Simulation summary

Crystal	Space group	Functional	Result	expt.
Mn6Fe3Sb8	C2, No. 5	r²SCAN	maximum local moment m_max 3.82 μB; μ0M 1.01 T; magnitude of the spin polarization at the Fermi level 18 %; energetic preference for ferromagnetism over the lowest-lying alternative ordering 15 meV per magnetic atom	-
LuIr2B2	I4/mmm	r²SCAN	magnetic moment 0.0 μB/atom	-
VRe3	Pm-3n, No. 223	PBE	density 17.16 g/cm³; E_hull (compound itself excluded from the hull) 189 meV atom⁻¹; cohesive energy (E_coh) 7.21 eV atom⁻¹; Fermi-level density of states 1.09 per eV per atom	-
KU2O6	P2_12_12_1, No. 19	r²SCAN+U	E_form -3.2 eV atom⁻¹	-
BaAu2P4	Fddd	r²SCAN	modulus of rigidity (G) 16 GPa; Young's modulus 42 GPa	-
Ta4Co2N	Fd-3m, No. 227	r²SCAN	volume per atom 14 Å3/atom	-
Rb3LaF6	P-3m1	r²SCAN	magnetic moment 0.0 μB/atom	-
BaLu3ZrN5	R3m, No. 160	r²SCAN	E_form -1.8 eV atom⁻¹	-
CaReO3	R-3, No. 148	r²SCAN	E_form -2.2 eV atom⁻¹	-
Mn2Ir2Al	I4/mmm, No. 139	r²SCAN	density 12.46 g/cm³; cohesive energy (E_coh) 5.50 eV atom⁻¹; Fermi-level density of states 0.24 per eV per atom	-
A15 Nb3Sb	-	PBE	bulk modulus K 172 GPa	-
Mn4CrO8	Cm, No. 8	r²SCAN+U	density 4.85 g/cm³	-
FeMoO4	I4/mmm, No. 139	r²SCAN+U	magnetic moment 0.1 μB/atom	-
wolframite-type GaTaO4	-	r²SCANh	calculated Eg (direct) 5.20 eV; density 8.28 g/cm³; E_hull (compound itself excluded from the hull) -17 meV atom⁻¹	-
La2CuBr	R-3m, No. 166	r²SCAN	maximum local moment m_max 0.19 μB; μ0M 0.05 T; magnitude of the spin polarization at the Fermi level 38 %; energetic preference for ferromagnetism over the lowest-lying alternative ordering 0.0 meV per magnetic atom	-
Na2FeAuAs2	P-4m2, No. 115	r²SCAN	volume per atom 20 Å3/atom	-
monoclinic Tm2O3	-	PBEsol	E_form -3.7 eV atom⁻¹	Tm2O3 (C-type (bcc), Ia-3): formation enthalpy -1889 kJ/mol (298.15 K)
Y3Mg3Al2Si	P-6	r²SCAN	modulus of rigidity (G) 47 GPa; Young's modulus 113 GPa	-
SbAsO3	F-43m	PBE	calculated energy gap 3.6 eV	-
NaLi2Sb	Fm-3m, No. 225	r²SCANh	E_form -0.7 eV atom⁻¹	-
CePt4Be4	P4_2/nmc, No. 137	the learned potential PET-OMATPES, at its own relaxed structure and not DFT's	mean atomic volume of the MLFF-optimized structure 14.05 Å3/atom; E_f (MLIP energies, MLIP-relaxed geometries) -0.866 eV atom⁻¹; ML-potential decomposition energy (negative if stable, all structures relaxed with the same potential) 44 meV atom⁻¹	-
Ca2AsI	R-3m, No. 166	r²SCAN+rVV10	density 3.85 g/cm³; E_hull (compound itself excluded from the hull) -42 meV atom⁻¹; cohesive energy (E_coh) 3.89 eV atom⁻¹	-
WMnCo6	P-6m2	r²SCAN	maximum local moment m_max 3.29 μB; μ0M 0.00 T; magnitude of the spin polarization at the Fermi level 0.0 %; energetic preference for ferromagnetism over the lowest-lying alternative ordering -34 meV per magnetic atom	-
Li2O	P2_1/m, No. 11	a learned potential, on a structure that the potential relaxed and DFT didn't	mean atomic volume of the structure optimised with a machine-learned potential and not with DFT 7.82 Å3/atom; E_f (MLIP energy and geometry, not DFT-relaxed) -2.003 eV atom⁻¹; energy relative to competing phases from a machine-learning potential, on a geometry optimized with the potential but not with DFT 88 meV atom⁻¹	Li2O (Fm-3m): volume 8.23 Å³/atom (diffraction); Li2O (cubic, Fm-3m): formation enthalpy -597.9 kJ/mol (298.15 K)